When LiMgAlF6 in P312 is calculated with DFT (PBEsol), the isotropic shear modulus μ (Hill approximation) is 55.45 GPa, the polycrystalline Young's modulus (Hill) is 138.2 GPa, the stiffness matrix element C11 is 162.7 GPa, the stiffness matrix element C12 is 55.61 GPa and the stiffness matrix element C13 is 58.71 GPa.
When Br4PbSn in No. 166 is calculated with r²SCAN+rVV10, the isotropic shear modulus μ (Hill approximation) is 6.84 GPa, the polycrystalline Young's modulus (Hill) is 18.05 GPa, the stiffness matrix element C11 is 30.92 GPa, the stiffness matrix element C12 is 13.53 GPa and the stiffness matrix element C13 is 11.75 GPa.
When As2Nb3P2Ta in No. 8 is calculated with DFT (PBE) (remark: doubtful), the isotropic shear modulus μ (Hill approximation) is 94.37 GPa, the polycrystalline Young's modulus (Hill) is 240.4 GPa, the Poisson's ratio (Voigt–Reuss–Hill average) is 0.274, the polycrystalline P-wave velocity is 6.047 km/s, the polycrystalline shear wave velocity is 3.376 km/s and the Debye temperature from elastic wave velocities is 436.6 K.
When CsHgSb in No. 194 is calculated with SevenNet-l3i5+D3(BJ) (machine-learned potential), the isotropic shear modulus μ (Hill approximation) is 11.11 GPa, the polycrystalline Young's modulus (Hill) is 28.66 GPa, the stiffness matrix element C11 is 53.96 GPa, the stiffness matrix element C12 is 24.67 GPa, the stiffness matrix element C13 is 13.42 GPa and the stiffness matrix element C33 is 21.59 GPa.
When CuO2Ti in No. 166 is calculated with CHGNet 0.3.0 (machine-learned potential), the isotropic shear modulus μ (Hill approximation) is 25.43 GPa, the polycrystalline Young's modulus (Hill) is 72.15 GPa, the Poisson's ratio (Voigt–Reuss–Hill average) is 0.419, the polycrystalline P-wave velocity is 5.946 km/s, the polycrystalline shear wave velocity is 2.225 km/s and the Debye temperature from elastic wave velocities is 332.2 K.
We ran rev-vdW-DF2 on CaCd2HfSn4 in No. 123 and found that its isotropic shear modulus μ (Hill approximation) is 14.94 GPa, its polycrystalline Young's modulus (Hill) is 40.88 GPa, its stiffness matrix element C11 is 68.13 GPa, its stiffness matrix element C12 is 51.32 GPa, its stiffness matrix element C13 is 37.17 GPa and its stiffness matrix element C33 is 79.08 GPa.
When YIn2N3 in P-3m1 (on the lattice of YSc2N3) is calculated with PET-MAD-S 1.6 (machine-learned potential), the isotropic shear modulus μ (Hill approximation) is 119.1 GPa, the polycrystalline Young's modulus (Hill) is 305.8 GPa, the stiffness matrix element C11 is 416.7 GPa, the stiffness matrix element C12 is 162.2 GPa, the stiffness matrix element C13 is 140.5 GPa and the stiffness matrix element C33 is 403.4 GPa.
When SiSn in No. 164 is calculated with GFN1-xTB (tight binding), the isotropic shear modulus μ (Hill approximation) is 16.49 GPa, the polycrystalline Young's modulus (Hill) is 45.03 GPa, the stiffness matrix element C11 is 74.67 GPa, the stiffness matrix element C12 is 39.38 GPa, the stiffness matrix element C13 is 41.24 GPa and the stiffness matrix element C33 is 120.0 GPa.
We ran MACE-MPA-0 (machine-learned potential) on Co4CuRu in No. 12 and found that its isotropic shear modulus μ (Hill approximation) is 100.0 GPa, its polycrystalline Young's modulus (Hill) is 255.7 GPa, its Poisson's ratio (Voigt–Reuss–Hill average) is 0.278, its polycrystalline P-wave velocity is 5.863 km/s, its polycrystalline shear wave velocity is 3.253 km/s and its Debye temperature from elastic wave velocities is 474.9 K.
When Si5Sn in No. 157 is calculated with GFN1-xTB (tight binding), the isotropic shear modulus μ (Hill approximation) is 37.50 GPa, the polycrystalline Young's modulus (Hill) is 97.37 GPa, the stiffness matrix element C11 is 134.7 GPa, the stiffness matrix element C12 is 56.26 GPa, the stiffness matrix element C13 is 44.67 GPa and the stiffness matrix element C33 is 164.4 GPa.
When Hg3K2Pb2S8 in No. 5 is calculated with PET-OMat-S (machine-learned potential), the isotropic shear modulus μ (Hill approximation) is 5.75 GPa, the polycrystalline Young's modulus (Hill) is 15.17 GPa, the Poisson's ratio (Voigt–Reuss–Hill average) is 0.319, the polycrystalline P-wave velocity is 2.118 km/s, the polycrystalline shear wave velocity is 1.092 km/s and the Debye temperature from elastic wave velocities is 115.9 K.
We ran MACE-MPA-0+D3(BJ) (machine-learned potential) on GeSSe in P3m1 and found that its isotropic shear modulus μ (Hill approximation) is 18.82 GPa, its polycrystalline Young's modulus (Hill) is 49.35 GPa, its stiffness matrix element C11 is 127.4 GPa, its stiffness matrix element C12 is 53.95 GPa, its stiffness matrix element C13 is 13.73 GPa and its stiffness matrix element C33 is 44.83 GPa.
We ran PET-OMat-S (machine-learned potential) on PdSi3TiZr in No. 38 and found that its isotropic shear modulus μ (Hill approximation) is 54.25 GPa, its polycrystalline Young's modulus (Hill) is 142.1 GPa, its Poisson's ratio (Voigt–Reuss–Hill average) is 0.310, its polycrystalline P-wave velocity is 5.884 km/s, its polycrystalline shear wave velocity is 3.088 km/s and its Debye temperature from elastic wave velocities is 407.7 K.
When N3NbTa2 in No. 174 is calculated with MACE-MPA-0 (machine-learned potential), the isotropic shear modulus μ (Hill approximation) is 99.40 GPa, the polycrystalline Young's modulus (Hill) is 273.2 GPa, the stiffness matrix element C11 is 485.8 GPa, the stiffness matrix element C12 is 319.5 GPa, the stiffness matrix element C13 is 266.4 GPa and the stiffness matrix element C33 is 581.7 GPa.
We ran MACE-MPA-0 (machine-learned potential) on CNNbTa in No. 123 and found that its isotropic shear modulus μ (Hill approximation) is 112.1 GPa, its polycrystalline Young's modulus (Hill) is 302.7 GPa, its stiffness matrix element C11 is 550.7 GPa, its stiffness matrix element C12 is 351.3 GPa, its stiffness matrix element C13 is 191.6 GPa and its stiffness matrix element C33 is 491.3 GPa.
When CoCuNi in No. 156 is calculated with PET-OMat-S (machine-learned potential), the isotropic shear modulus μ (Hill approximation) is 75.41 GPa, the polycrystalline Young's modulus (Hill) is 198.1 GPa, the stiffness matrix element C11 is 311.4 GPa, the stiffness matrix element C12 is 129.2 GPa, the stiffness matrix element C13 is 98.88 GPa and the stiffness matrix element C33 is 319.2 GPa.
When AlB2N2P in P3m1 is calculated with DFT (PBEsol), the isotropic shear modulus μ (Hill approximation) is 135.4 GPa, the polycrystalline Young's modulus (Hill) is 335.2 GPa, the stiffness matrix element C11 is 386.6 GPa, the stiffness matrix element C12 is 154.1 GPa and the stiffness matrix element C13 is 78.15 GPa.
We ran SevenNet-0 (machine-learned potential) on MoN3NbTi in No. 156 and found that its isotropic shear modulus μ (Hill approximation) is 49.49 GPa, its polycrystalline Young's modulus (Hill) is 137.8 GPa, its stiffness matrix element C11 is 337.8 GPa, its stiffness matrix element C12 is 193.6 GPa, its stiffness matrix element C13 is 186.2 GPa and its stiffness matrix element C33 is 208.7 GPa.
When Be3Cd2Te7Zn2 in No. 160 is calculated with MACE-MPA-0+D3(BJ) (machine-learned potential), the isotropic shear modulus μ (Hill approximation) is 19.60 GPa, the polycrystalline Young's modulus (Hill) is 52.50 GPa, the stiffness matrix element C11 is 84.18 GPa, the stiffness matrix element C12 is 38.21 GPa, the stiffness matrix element C13 is 34.42 GPa and the stiffness matrix element C33 is 110.4 GPa.
When As2In3P in No. 119 is calculated with DFT (PBEsol) (remark: doubtful), the isotropic shear modulus μ (Hill approximation) is 25.32 GPa, the polycrystalline Young's modulus (Hill) is 66.47 GPa, the stiffness matrix element C11 is 98.04 GPa, the stiffness matrix element C12 is 31.70 GPa, the stiffness matrix element C13 is 47.70 GPa and the stiffness matrix element C33 is 81.35 GPa.
When MoN7Nb6 in No. 166 is calculated with PET-OMat-S (machine-learned potential), the isotropic shear modulus μ (Hill approximation) is 58.00 GPa, the polycrystalline Young's modulus (Hill) is 162.2 GPa, the stiffness matrix element C11 is 337.1 GPa, the stiffness matrix element C12 is 211.4 GPa, the stiffness matrix element C13 is 248.1 GPa and the stiffness matrix element C33 is 301.2 GPa.
When InO3Y in No. 155 is calculated with SevenNet-l3i5+D3(BJ) (machine-learned potential), the isotropic shear modulus μ (Hill approximation) is 55.72 GPa, the polycrystalline Young's modulus (Hill) is 148.3 GPa, the stiffness matrix element C11 is 247.9 GPa, the stiffness matrix element C12 is 132.4 GPa, the stiffness matrix element C13 is 103.5 GPa and the stiffness matrix element C33 is 174.9 GPa.
When AsIn2Sb in No. 115 is calculated with revPBE (remark: doubtful: the k-mesh, or the interpolation on it, may be too coarse), the isotropic shear modulus μ (Hill approximation) is 19.91 GPa, the polycrystalline Young's modulus (Hill) is 50.97 GPa, the stiffness matrix element C11 is 67.59 GPa, the stiffness matrix element C12 is 19.62 GPa, the Poisson's ratio (Voigt–Reuss–Hill average) is 0.280 and the Vickers hardness HV from an empirical formula is 3.007 GPa.
We ran PET-OMat-S+D3(BJ) (machine-learned potential) on Ga4TeSeS2 in P3m1 and found that its isotropic shear modulus μ (Hill approximation) is 17.93 GPa, its polycrystalline Young's modulus (Hill) is 45.01 GPa, its stiffness matrix element C11 is 87.37 GPa, its stiffness matrix element C12 is 22.66 GPa, its stiffness matrix element C13 is 10.89 GPa and its stiffness matrix element C33 is 38.12 GPa.
We ran PET-OMat-S (machine-learned potential) on CoGeRuSi in No. 6 and found that its isotropic shear modulus μ (Hill approximation) is 83.70 GPa, its polycrystalline Young's modulus (Hill) is 217.0 GPa, its Poisson's ratio (Voigt–Reuss–Hill average) is 0.296, its polycrystalline P-wave velocity is 6.009 km/s, its polycrystalline shear wave velocity is 3.234 km/s and its Debye temperature from elastic wave velocities is 451.2 K.
We ran MACE-MPA-0 (machine-learned potential) on Ge4Hf3Ti in No. 65 and found that its isotropic shear modulus μ (Hill approximation) is 47.37 GPa, its polycrystalline Young's modulus (Hill) is 122.7 GPa, its Poisson's ratio (Voigt–Reuss–Hill average) is 0.295, its polycrystalline P-wave velocity is 4.149 km/s, its polycrystalline shear wave velocity is 2.236 km/s and its Debye temperature from elastic wave velocities is 277.8 K.
When Bi2Co3P2 in No. 12 is calculated with MACE-MPA-0 (machine-learned potential), the isotropic shear modulus μ (Hill approximation) is 29.33 GPa, the polycrystalline Young's modulus (Hill) is 75.54 GPa, the Poisson's ratio (Voigt–Reuss–Hill average) is 0.288, the polycrystalline P-wave velocity is 3.265 km/s, the polycrystalline shear wave velocity is 1.783 km/s and the Debye temperature from elastic wave velocities is 230.8 K.
When Si5Sn3 in No. 6 is calculated with PET-OMAD-S (machine-learned potential), the isotropic shear modulus μ (Hill approximation) is 31.44 GPa, the polycrystalline Young's modulus (Hill) is 80.98 GPa, the Poisson's ratio (Voigt–Reuss–Hill average) is 0.288, the Vickers hardness HV from an empirical formula is 4.747 GPa, the polycrystalline P-wave velocity is 5.049 km/s and the polycrystalline shear wave velocity is 2.755 km/s.
We ran Stillinger-Weber (force field) on Cd4SSeTe2 in No. 111 and found that its isotropic shear modulus μ (Hill approximation) is 25.43 GPa, its polycrystalline Young's modulus (Hill) is 64.90 GPa, its stiffness matrix element C11 is 74.79 GPa, its stiffness matrix element C12 is 32.49 GPa, its stiffness matrix element C13 is 35.69 GPa and its stiffness matrix element C33 is 77.49 GPa.
When C3HfNbTa in No. 107 is calculated with SevenNet-l3i5 (machine-learned potential), the isotropic shear modulus μ (Hill approximation) is 164.2 GPa, the polycrystalline Young's modulus (Hill) is 411.7 GPa, the stiffness matrix element C11 is 491.4 GPa, the stiffness matrix element C12 is 235.1 GPa, the stiffness matrix element C13 is 114.5 GPa and the stiffness matrix element C33 is 599.8 GPa.
When InP in No. 166 is calculated with GFN1-xTB (tight binding), the isotropic shear modulus μ (Hill approximation) is 18.74 GPa, the polycrystalline Young's modulus (Hill) is 50.07 GPa, the stiffness matrix element C11 is 66.71 GPa, the stiffness matrix element C12 is 34.79 GPa, the stiffness matrix element C13 is 37.17 GPa and the stiffness matrix element C33 is 122.2 GPa. When InP (F-43m) is measured, the shear modulus is 34.3 GPa (isotropic average of measured elastic constants) and the Young's modulus is 95 GPa (polycrystal).
We ran MACE-MPA-0 (machine-learned potential) on B4W in No. 71 and found that its isotropic shear modulus μ (Hill approximation) is 193.1 GPa and its polycrystalline Young's modulus (Hill) is 465.3 GPa.